First-principles data

orthorhombic Ta6NbC7 (tantalum niobium carbide) [Immm], biaxial ε∥ = +2%, (010) plane / PET-OMat-S (machine-learned potential) / volume: 11.6 Å³ per atom
ZrNiB [Pmmn] / PBE / volume: 12.3 Å³ per atom
orthorhombic W-Mo compound WMo [Cmmm], biaxial ε∥ = -1.2%, (001) plane / LAK / volume: 16.0 Å³ per atom
monoclinic MgGeN2 [P21/c], biaxial ε∥ = +2%, (010) plane / RPBE / volume: 13.5 Å³ per atom
monoclinic ZrNb5C6 (zirconium niobium carbide) [C2/m] / PW91 / volume: 11.6 Å³ per atom
orthorhombic BaSrTi2O6 (barium strontium titanium oxide) [Amm2] / SevenNet-0 (machine-learned potential) / volume: 13.0 Å³ per atom
hexagonal In2GaAlO6 (indium gallium aluminum oxide) [P-6m2] / revPBE+D3(BJ) / volume: 11.5 Å³ per atom
orthorhombic InGaPSb [Pmm2] / PET-OMAD-S+D3(BJ) (machine-learned potential) / volume: 25.9 Å³ per atom
trigonal TaSiC2 [P3m1], [11-20] axis strained uniaxially by -3% / PET-OMat-S (machine-learned potential) / volume: 12.2 Å³ per atom
hexagonal Ni2Ge (nickel germanide) [P63/mmc] / r²SCAN / volume: 11.5 Å³ per atom
orthorhombic Sc2GaN3 (scandium gallium nitride) [Immm], [100] axis strained uniaxially by +2.4% / PET-OMat-S (machine-learned potential) / volume: 11.2 Å³ per atom
MgCd2Zn5Se8 [P3m1] / PBE / volume: 25.4 Å³ per atom
orthorhombic FeNiB2 (iron nickel boride) [Amm2], biaxial ε∥ = +2.4%, (001) plane / MACE-MPA-0 (machine-learned potential) / volume: 8.1 Å³ per atom
trigonal K3NaCr2O8 (potassium sodium chromium oxide) [P-3m1], [0001] axis strained uniaxially by +3% / r²SCAN / volume: 16.0 Å³ per atom [expt.: unstrained K3NaCr2O8 (P-3m1): volume 15.96 Å³/atom (diffraction)]
BaSnZr2O6 [I-42m] / r²SCAN / volume: 14.4 Å³ per atom
orthorhombic SiO2 [Pccn], biaxial ε∥ = +1%, (100) plane / PET-OMAD-S+D3(BJ) (machine-learned potential) / volume: 13.8 Å³ per atom [expt.: unstrained SiO2 (P3121): volume 12.58 Å³/atom (diffraction)]
trigonal GeSSe [P-3m1] / LDA / volume: 20.1 Å³ per atom
tetragonal Co-Ag-Al compound CoAgAl2 [P4/mmm], biaxial ε∥ = -1%, (001) plane / PBEsol / volume: 13.6 Å³ per atom
tetragonal ZrMoRu2N2 (zirconium molybdenum ruthenium nitride) [P4mm] / LDA / volume: 12.2 Å³ per atom
monoclinic Ag [C2/m], biaxial ε∥ = +2.4%, (001) plane / LDA / volume: 16.5 Å³ per atom [expt.: unstrained Ag (Fm-3m): volume 17.06 Å³/atom (diffraction)]
hexagonal Ni2In [P63/mmc] / r²SCAN / volume: 13.6 Å³ per atom [expt.: volume 12.97 Å³/atom (diffraction)]
delafossite ScCuO2 [R-3m] / PBEsol / volume: 12.6 Å³ per atom [expt.: volume 12.75 Å³/atom (diffraction)]
monoclinic Rb6ClBr5 [C2/m] / PBEsol / volume: 33.1 Å³ per atom
trigonal InGa2As3 (indium gallium arsenide) [P3m1], biaxial ε∥ = +0.8%, (10-10) plane / PBEsol+D4 / volume: 24.2 Å³ per atom
tetragonal Ca3H2I4 [I4/mmm], at 1.5 GPa / r²SCAN / volume: 35.9 Å³ per atom
trigonal MgZnTe2 (magnesium zinc telluride) [P3m1], biaxial ε∥ = +2%, (0001) plane / LDA / volume: 30.9 Å³ per atom
tetragonal Al-Ga compound AlGa [P4/mmm], at 8 GPa / MACE-MPA-0 (machine-learned potential) / volume: 15.7 Å³ per atom
InLiO [P4/mmm], -1.5% biaxial strain in the (001) plane / SevenNet-l3i5 (machine-learned potential) / volume: 13.1 Å³ per atom
tetragonal Ba3ZrHf2O9 (barium zirconium hafnium oxide) [P4/mmm] / MACE-MPA-0 (machine-learned potential) / volume: 15.1 Å³ per atom
B2 AlCo [Pm-3m] / PBEsol / volume: 11.3 Å³ per atom
orthorhombic Sn2SSe [Pmm2] / SevenNet-0 (machine-learned potential) / volume: 27.0 Å³ per atom
trigonal Al3BN4 [P3m1] / LAK / volume: 9.4 Å³ per atom